Crystal & Symmetry & System & Method & Result & experiment \\
\hline
KFeSe₂ & C2/c & (001) plane strained biaxially by +2% & GGA-PBEsol & calculated band gap E_g 0.34 eV & - \\
CoNiSi₂ & P2₁ & +2% [001] uniaxial strain, lateral dimensions fixed & GGA-PBE & average nearest-neighbor distance 2.351 Å; shortest center-to-vertex distance in the Si coordination polyhedron 2.334 Å; longest Si–neighbour distance in the first coordination sphere 2.838 Å & - \\
Sc2O3 & R-3 & - & SevenNet-0 (machine-learned potential) & G_H 73.45 GPa; VRH Young's modulus 186.9 GPa; second-order elastic constant C11 285.6 GPa; second-order elastic constant C12 115.4 GPa; second-order elastic constant C13 68.78 GPa; second-order elastic constant C33 193.1 GPa & Sc2O3 (Ia-3): Young's modulus 229 GPa (powder, sonic resonance); Sc2O3 (cubic, Ia-3): shear modulus 90 GPa (293 K) \\
ScCo₄Si & P6̄m2 & - & MACE-MPA-0 (machine-learned potential) & atomic volume 13.0 A^3/atom & - \\